{"compound": "NaLaSn2O6", "space_group": "P4/mmm", "method": "HSE06@PBE", "computed band gap [eV]": 2.9}
{"compound": "CuZn2InSe4", "space_group": "I-42m", "system": "at 2 GPa", "method": "PET-MAD-S 1.6+D3(BJ) (machine-learned potential)", "volume [Å³/atom]": 23}
{"compound": "Ta3Si4As2", "space_group": "C222", "method": "PET-OMat-S (machine-learned potential)", "energy of formation [eV/atom]": -0.3}
{"compound": "Au2AgSn2", "space_group": "I4_1/amd", "method": "DFT (PBEsol)", "energy of formation [eV/atom]": 0.0}
{"compound": "HfSnO4", "space_group": "P-4m2", "method": "revPBE", "remark": "doubtful: it includes the strain energy of another functional's geometry", "energy of formation [eV/atom]": -2.3}
{"compound": "La4Y2O9", "space_group": "R3", "system": "under biaxial strain of +0.5% in the (0001) plane", "method": "DFT (PBEsol)", "volume [Å³/atom]": 15}
{"compound": "Zn3S2Se", "space_group": "I-4m2", "system": "under biaxial strain of -1% in the (001) plane", "method": "Stillinger-Weber (force field)", "energy relative to the unstrained cell [meV/atom]": 1.310, "mean in-plane stress, positive in tension [GPa]": -1.012}
{"compound": "SnSi2CGe2", "space_group": "Cm", "method": "r2SCAN meta-GGA", "volume [Å³/atom]": 19}
{"compound": "Mg3Zn3P4", "space_group": "P-43m", "method": "PET-OMat-S (machine-learned potential)", "volume [Å³/atom]": 20}
{"compound": "SiO2", "space_group": "P6_222", "system": "under biaxial strain of +2% in the (10-10) plane", "method": "r2SCAN meta-GGA", "mean in-plane stress, positive in tension [GPa]": 4.436}
{"compound": "Te", "space_group": "Pm-3m", "system": "started as Pm-3m", "method": "r2SCAN+D3(BJ)", "volume [Å³/atom]": 32, "measured": "Te (P3121): volume 34.00 Å³/atom (diffraction)"}
{"compound": "spinel Mg2VO4", "system": "[001]–[110] shear strain: +3.6%", "method": "DFT-LDA", "net moment [μB/atom]": 0.1}